Re3ZrS4Te4 (R3m) was studied in MACE-MPA-0 (machine-learned potential), where its enthalpy of formation equals -0.57 eV/atom.

Within DFT (PBEsol), ZnLiRu2Sc8 (I4/mmm, no. 139) is found to have an enthalpy of formation of -0.23 eV/atom.

magnesium metaphosphate (C2/m, no. 12) was studied in DFT (PBEsol), where its enthalpy of formation equals -2.29 eV/atom.

InFe4Ti3 (P4/mmm, no. 123) was studied in HSE06 hybrid DFT (remark: doubtful: it includes the strain energy of another functional's geometry), where its enthalpy of formation equals 0.20 eV/atom.

manganese(II) carbodiimide (P63/mmc, no. 194) was studied in RPA@r2SCAN (remark: not the ground state), where its enthalpy of formation equals -0.24 eV/atom.

Within DFT-LDA, AlIrBa2 (R3m, no. 160) is found to have an enthalpy of formation of -0.34 eV/atom.

Cu2Pt9Fe (P4/mmm, no. 123) was studied in DFT (PBEsol), where its enthalpy of formation equals -0.14 eV/atom.

Within r2SCAN meta-GGA, xenotime-type lutetium(III) phosphate is found to have an enthalpy of formation of -3.31 eV/atom. When LuPO4 (I41/amd) is measured, the formation enthalpy is -1956 kJ/mol, or -3.378 eV/atom (powder, 298.15 K, oxide-melt solution calorimetry).

Within r2SCAN+D3(BJ), Zr2Hf2S5Te3 (Pm, no. 6) is found to have an enthalpy of formation of -1.54 eV/atom.

Within vdW-DF3-opt2, Al4InSb2As3 (I-4m2, no. 119) is found to have an enthalpy of formation of -0.31 eV/atom.

Within r2SCAN meta-GGA, bismuth nickel oxide (Pm-3m, no. 221) is found to have an enthalpy of formation of -1.03 eV/atom.

Within optB88-vdW, VHf2Si2Ge (Cmmm, no. 65) (remark: doubtful: it includes the strain energy of another functional's geometry) is found to have an enthalpy of formation of -0.26 eV/atom.

NbTlBa2O6 (R-3, no. 148) was studied in HSE06 hybrid DFT, where its enthalpy of formation equals -2.41 eV/atom.

Within MACE-MPA-0 (machine-learned potential), indium mononitride (P63/mmc, no. 194) is found to have an enthalpy of formation of 0.41 eV/atom. As measured, InN (P63mc) has a formation enthalpy of -4.1 kcal/mol (298.15 K).

Within HSE06 hybrid DFT, Sn4InPd (P4/mmm, no. 123) is found to have an enthalpy of formation of -0.13 eV/atom.

Within MACE-MPA-0 (machine-learned potential), In2Pd2Cu (P-3m1, no. 164) is found to have an enthalpy of formation of -0.33 eV/atom.